DFT results

Crystal	Symmetry	Case	Method	Remark	Result	observed
Zr-Ru compound Zr5Ru	P4/mmm	(110) slab, 6.9 Å film	HSE	-	computed energy band gap 0.00 eV	-
Mg2YPd3	P4/mmm	neutral O interstitial, 24-atom cell	vdW-DF3-opt2	-	density of states within about 0.4 eV of the Fermi energy 0.386 states/eV per atom	-
potassium thallium oxide KTlO2	R-3m	-	HISS	-	computed energy band gap 2.77 eV	-
AsP5	-	point defect Sb_P (site 2 of 5) in a sheet, 1 in 25	DFT-LDA	doubtful	conduction band minimum below the vacuum level 4.43 eV	-
Nb4VMn5	P4/mmm	(101) surface, 8.8 Å film	GGA-PBEsol	-	surface formation energy 3.41 J/m²	-
In-Al compound In8Al	-	(100)-oriented film, about 10 Å thick, with Cd for the outermost In	optB88-vdW	-	density of states within about 0.2 eV of the Fermi energy 0.372 states/eV per atom	-
Cu2ZnSiSe2Te2	Fmm2	-	HSE	-	average volume per atom 24.1 A^3/atom	-
Sc-Cu compound Sc3Cu	Pnma	(001) slab, 9.0 Å film	r²SCAN+D3(BJ)-ATM	-	surface formation energy 1.85 J/m²	-
CaMgCu	Pbcm	(100) surface, 17.1 Å film	vdW-DF2	-	density of states within about 0.2 eV of the Fermi energy 0.592 states/eV per atom	-
barium nickel tin antimonide BaNi2SnSb	P4/nmm	-	HSE	doubtful: it includes the strain energy of another functional's geometry	formation energy -0.52 eV/atom	-
VIr3	Pm-3m	Mn substituting for Ir, 1 in 24	GGA-PBEsol	-	lattice parameter along the a axis 3.787 Å; doped-site bond distance d_avg, averaged over the 12 nearest neighbours 2.651 Å; atomic volume change ΔΩ/Ω_0 -0.565 %	-
Al4AsIn2N5	P1	-	WC	doubtful: it includes the strain energy of another functional's geometry	formation energy -0.87 eV/atom	-
MoS3TaTe	P2/m	point defect W_Mo, 1 in 4	r²SCAN+D3(BJ)	-	density of states within about 0.4 eV of the Fermi energy 0.443 states/eV per atom	-
barium bismuth oxide BaBi2O4	R-3m	2D slab, 3 layers	rVV10	-	energy of cleavage 0.43 J/m²	-
SnSi5C3Ge3	Pmm2	As substituting for C (site 1 of 3), 1 in 12	MS-PBEl	-	density of states within about 0.4 eV of the Fermi energy 0.085 states/eV per atom	-
tungsten titanium molybdenum selenide WTiMo2Se8	Pmm2	neutral point defect V_Se (next to 2 Mo and 1 Ti), 24-atom cell	HSE	doubtful: the average over energy may be far from the value at the Fermi level itself, and can even change the other way	density of states within about 0.4 eV of the Fermi energy 0.125 states/eV per atom	-
AsCuGa2Te2	I-4m2	-	GGA-PBEsol	-	formation energy -0.25 eV/atom	-
Sr2RhNi3Sb4	C222	-	r²SCAN	-	density of states within about 0.4 eV of the Fermi energy 0.594 states/eV per atom	-
Pd-In compound Pd3In7	Im-3m	point defect As_Pd, 1 in 12	r²SCAN	doubtful	density of states within about 0.4 eV of the Fermi energy 0.245 states/eV per atom	-
GeO6SiSn	P312	-	GGA-PBEsol	without LO-TO splitting	highest phonon wavenumber at q = 0 (without LO–TO splitting) 756 1/cm	-
barium tungsten oxide Ba2WO5	Pnma	point defect S_O (site 3 of 4), 1 in 20	r²SCAN+D3(BJ)-ATM	-	computed largest energy gap near the Fermi level 2.358 eV; computed HOMO-LUMO gap 2.358 eV	undoped Ba2WO5 (Pnma): band gap 3.9 eV (powder, UV-vis diffuse reflectance)
PtSTe	Pm	point defect Se_S (site 3 of 4), 1 in 16	r²SCAN+D3(BJ)+SOC	doubtful: it includes the strain energy of another functional's geometry	energy of substitution 0.05 eV	-
Si2GeN4	P21/m	(010) surface, 4.4 Å film	GGA-PBEsol	-	surface formation energy 2.75 J/m²	-
I2N2S	P21/c	2D slab, 2 layers	rev-vdW-DF2	-	energy of cleavage 0.21 J/m²	-